formula; space group; functional; result; measured
La2Cr3O9; C2/m, No. 12; r2SCAN; theoretical band-gap energy 0.00 eV; -
LaRu4Be4; P42/n; r2SCAN; average volume per atom 14.0 Å3/atom; -
KInW2O8; R-3, No. 148; HSE06; theoretical band-gap energy 6.04 eV; -
Na6BiH2Br; P63/mmc; DD-RSH-CAM with spin-orbit coupling; theoretical excess of the smallest direct bandgap over the fundamental bandgap at the DD-RSH-CAM level 0.16 eV; -
BaFe2O3; Immm, No. 71; r2SCAN+U; D_calc 6.04 g/cc; -
MnPdGa; P6_3/mmc, No. 194; r2SCAN; average volume per atom 14.9 Å3/atom; -
Cs2Cr2O5; I2_13, No. 199; r2SCAN+U; average volume per atom 20.0 Å3/atom; -
AlBO3; Pbca, No. 61; HSE06; theoretical band-gap energy 8.45 eV; -
Cs2GaSbBr6; Fm-3m, No. 225; HSE06; theoretical band-gap energy 0.26 eV; -
Ga2Zr3N4; R-3m; PBE; "shear modulus 42 GPa; tensile modulus 109 GPa"; -
SrCu2GeS4; I-42m, No. 121; r2SCAN; magnetic moment 0.00 μB per atom; -
Fe3(PO4)2; P21/c; HSE06; average volume per atom 13.1 Å3/atom; volume = 11.48 Å³/atom (10 K, diffraction)
Rb3AlO3; C2/m, No. 12; r2SCAN+rVV10; compression modulus 45 GPa; -
Na3TaO4; C2/c, No. 15; r2SCAN; "D_calc 5.48 g/cc; ΔE vs. competing phases -95 meV/atom; cohesive energy Ec 5.33 eV/atom"; -
K2MgPb; Cmcm; r2SCAN; formation energy -0.24 eV/atom; -
quaternary Heusler MnFeCoGa; -; r2SCAN; formation energy -0.07 eV/atom; -
NaCu3HfSe4; P-43m, No. 215; r2SCAN; average volume per atom 23.5 Å3/atom; -
AgBiSe2; Fd-3m, No. 227; HSE06; theoretical band-gap energy 1.05 eV; AgBiSe2 (P-3m1): band gap = 0.6 eV (at an unstated temperature)
Hf5Bi3N; P6_3/mcm, No. 193; r2SCAN; magnetic moment 0.00 μB per atom; -
CuAuI4; P4_2/m, No. 84; HSE06; "theoretical lowest direct bandgap 1.29 eV; D_calc 5.26 g/cc; ΔE vs. competing phases 0 meV/atom"; -
KC8Br; Cmmm, No. 65; r2SCAN+rVV10; average volume per atom 14.3 Å3/atom; -
BiAsPoS2; P2_1/c, No. 14; r2SCAN; magnetic moment 0.00 μB per atom; -
BaHgS2; R-3m, No. 166; r2SCAN+rVV10; average volume per atom 38.2 Å3/atom; BaHgS2 (Pmc21): volume = 27.86 Å³/atom (296 K, diffraction)
Cu5Fe3S6Cl2; P-4m2, No. 115; r2SCAN; formation energy -0.56 eV/atom; -